| formula | symmetry | case | functional | calculated bandgap [eV] | experiment |
|---|---|---|---|---|---|
| GeSi2C2 | R3m | +1.6% biaxial (0001) strain at constant perpendicular cell length | GFN1-xTB (tight binding) | 0.00 | - |
| NaInGeS4 | P63 | - | PBE0 | 2.84 | - |
| CrFe4B2Si | I4/mcm | at 5 GPa | DFT-r2SCAN | 0.00 | - |
| 3R-AgAlO2 | - | under uniaxial strain of -2.4% in the [0001] direction | HSE06@PBE | 3.08 | unstrained AgAlO2 (3-layer polytype, R-3m): band gap = 3.2 eV (powder, diffuse reflectance) |
| HfZrTi2Ge4Si4 | C222 | under uniaxial strain of +1.5% in the [010] direction | DFT (LDA) | 0.00 | - |
| Pd2Au3In2Ge3 | P2/m | - | DFT-PBEsol | 0.00 | - |
| Au4Ga4Se6TeS | Amm2 | constrained to the In4Ga4Se6TeS lattice | DFT-PBE | 0.00 | - |
| Ge3Si | R3m | biaxial ε∥ = -3%, (10-10) plane | DFT-r2SCAN | 0.37 | - |